Simulation summary

C10H8N2 (space group P2_1/c, monoclinic), at p = 3 GPa | PBEsol+D3(BJ) | hole mass (harmonic mean over directions) 2.760 m_e
Pb3Zn2S5 (space group R3m) | r2SCAN+rVV10 | hole mass (harmonic mean over directions) 0.715 m_e
C20H19NO4 (space group P-1, triclinic), -1.2% (010) biaxial strain | LDA (remark: doubtful) | hole mass (harmonic mean over directions) 4.106 m_e
WSe2 (space group P-6m2), +1.8% shear strain between [11-20] and [1-100] | mTASK | hole mass (harmonic mean over directions) 0.904 m_e [lab value: WSe2 (monolayer, P63/mmc): hole mass 0.45 m_e (monolayer, temperature dependence of Shubnikov-de Haas oscillation amplitude)]
CO2 (space group P6222) | HSE06 (remark: doubtful) | hole mass (harmonic mean over directions) 1.817 m_e
Ag3YLa2O6 (space group C2/m, monoclinic) | BLYP (remark: doubtful) | hole mass (harmonic mean over directions) 1.619 m_e
CdI2-type HfSe2, under uniaxial strain of +4.5% in the [1-100] direction | r2SCAN+D3(BJ) | hole mass (harmonic mean over directions) 0.559 m_e | uniaxial stress, positive in tension 5.040 GPa
SrTe3 (space group P-42_1m, tetragonal) | r2SCAN | hole mass (harmonic mean over directions) 0.865 m_e
Hf2PbBaO6 (space group Fm-3m, cubic) | HSE06 (remark: doubtful) | hole mass (harmonic mean over directions) 1.466 m_e
Al5YB2N8 (space group P3m1, trigonal) | r2SCAN | hole mass (harmonic mean over directions) 0.864 m_e
ScTeCl (space group Pmmn, orthorhombic) | r2SCAN+D3(BJ) (remark: doubtful) | hole mass (harmonic mean over directions) 0.349 m_e
Ag3NbSe2Te2 (space group Fmm2), on the lattice of K3NbSe2Te2 | TM | hole mass (harmonic mean over directions) 0.761 m_e
AlGa4In2P7 (space group R3m, rhombohedral) | PBEsol | hole mass (harmonic mean over directions) 0.244 m_e
MgHgZnSe3 (space group Imm2) | GLLB-SC | hole mass (harmonic mean over directions) 0.319 m_e
C2H9N11O8 (space group C2/c), at 2 GPa | vdW-DF3-opt2 | hole mass (harmonic mean over directions) 3.981 m_e
CaCu2GeS2Se2 (space group C2, monoclinic) | TASK (remark: doubtful) | hole mass (harmonic mean over directions) 0.946 m_e